First-principles data

## Fe2B2O5 (iron pyroborate) (No. 2)
HSEsol results
computed lowest direct bandgap: 3.38 eV
observed: band gap 3.6 eV (absorption edge from diffuse reflectance)

## B2 IrLu
HSEsol results
volume per atom: 18.2 Å^3/atom
observed: volume 18.46 Å³/atom (diffraction)

## BeAl2O4 (beryllium aluminate) (No. 62)
MACE-MPA-0 (a learned potential that was trained on PBE), at its own relaxed structure and not DFT's results
formation enthalpy: -2.91 eV/atom
observed: formation enthalpy -2299 kJ/mol (orthorhombic)

## zinc-blende AlP (F-43m)
revTPSS results
elastic tensor component C33: 129 GPa
elastic tensor component C44: 61.8 GPa
elastic tensor component C66: 61.8 GPa

## Cr (Im-3m)
r2SCAN results
cohesive energy: 3.47 eV/atom
observed: cohesive energy 4.11 eV per atom (298 K)

## Nd3Ni13B2 (neodymium nickel boride) (No. 191)
RPBE results
remark: 4f moments left out
μ_spin(Ni): 0.33 μ_B

## L12 ScAl3 (Pm-3m)
LDA results
formation enthalpy: -0.50 eV/atom
observed: formation enthalpy -174 kJ/mol (L12 ordered cubic, 300 K)

## layered lithium cobalt oxide (No. 166)
BLYP results
computed energy band gap: 1.14 eV

## C15b Ni5Zr
r2SCANh results
formation enthalpy: -0.31 eV/atom
observed: formation enthalpy -210 kJ/mol

## rock-salt TiN (Fm-3m)
RPBE results
elastic tensor component C33: 543 GPa
elastic tensor component C44: 160 GPa
elastic tensor component C66: 160 GPa
observed: C44 163 GPa (cubic)

## cubic mercury telluride (No. 216)
r2SCAN0 results
bulk modulus B: 45 GPa
observed: bulk modulus 43 GPa (zincblende)

## tephroite (manganese orthosilicate)
revPBE results
a-axis lattice constant: 10.767 Å
b-axis length: 6.345 Å
c lattice constant: 4.965 Å
observed: a = 10.596, b = 6.257, c = 4.902 Å (diffraction, on the paper's own axes)